DFT results

MnPdP (space group P-62m) was studied in PBEsol+DMFT (remark: not the ground state), where its largest lasting magnetic moment of any d shell in the paramagnetic regime equals 3.519 μ_B and its highest instantaneous on-site magnetic moment of the d electrons equals 3.677 μ_B.

S<sub>4</sub>Se<sub>4</sub>Sn<sub>3</sub>W (space group #160) was studied in HSE06, where its calculated band gap E<sub>g</sub> equals 0.00 eV.

Within PET-MAD-S 1.6 (machine-learned potential), N<sub>8</sub>Sn<sub>3</sub>Y<sub>5</sub> (space group #166) is found to have a volume per atom of 14.3 Å³/atom.

SeSn<sub>3</sub>Te<sub>2</sub> (space group #156) (P3m1 order with 33% unlike pairs) was studied in r2SCAN, where its energy measured from that of the P-3m1 ordering with an unlike-pair fraction of 33% equals -7.021 meV/atom.

Within r2SCAN+D3(BJ), RuO<sub>4</sub> (ruthenium tetroxide) (space group #121) is found to have a compression modulus of 15 GPa.

Ti6Ga2O (space group Fm-3m) was studied in PBEsol0 (remark: doubtful), where its calculated direct gap E<sub>g</sub>,dir equals 1.152 eV.

In<sub>5</sub>P<sub>3</sub>Sb<sub>2</sub> (space group #44) was studied in HSE06, where its calculated band gap E<sub>g</sub> equals 0.24 eV.

Within PBEsol, CaH<sub>6</sub>LuNa (space group #174) (+1.6% biaxial strain in the (11-20) plane, other dimensions held) (remark: doubtful) is found to have an average electron effective mass of 1.05 m_0.

Ge<sub>2</sub>NbNi<sub>2</sub>Zr (space group #31) was studied in SevenNet-0 (machine-learned potential), where its compression modulus equals 167 GPa.

Measurements on Sb2S2Se (alloy, Pnma) find a band gap of 1.42 eV (film, optical transmission). Sb2S2Se (space group R-3m) was studied in HSE06+D3, where its calculated direct gap E<sub>g</sub>,dir equals 1.036 eV, its arithmetic mean of the Voigt and Reuss shear moduli equals 16.90 GPa, its isotropic Young's modulus in the Voigt–Reuss–Hill (VRH) scheme equals 42.29 GPa, its c<sub>11</sub> equals 90.79 GPa, its c<sub>12</sub> equals 30.00 GPa and its c<sub>13</sub> equals 11.25 GPa.

CoPd<sub>2</sub>Zn (space group #99) (-0.75% biaxial strain in the (001) plane) was studied in HSE06, where its average DOS within approximately ±0.2 eV of the Fermi level equals 0.367 states/eV per atom, its spin polarization near E<sub>F</sub> equals -36.02 % and its maximum spin magnetic moment on a single atom equals 2.248 μ_B.

In7GaP5As3 (space group P3m1) was studied in HSE06, where its calculated direct gap E<sub>g</sub>,dir equals 0.891 eV.

Within r2SCAN, C<sub>3</sub>In<sub>5</sub>N (space group #186) is found to have a formation energy per atom of 0.65 eV atom⁻¹.

Within rVV10, C<sub>10</sub>H<sub>8</sub>Br<sub>2</sub>Cl<sub>2</sub>N<sub>2</sub>Pd (space group #2) (at 2 GPa) is found to have a min. optical phonon freq. at Γ (imag. as negative) of 46.66 1/cm.

Au<sub>3</sub>Co<sub>2</sub>Ti<sub>3</sub> (space group #189) was studied in PBEsol, where its calculated band gap E<sub>g</sub> equals 0.00 eV.

AgGe2Te3 (space group C2/c) (+2% biaxial strain in the (010) plane, other dimensions held) was studied in r2SCAN, where its calculated band gap E<sub>g</sub> equals 0.00 eV.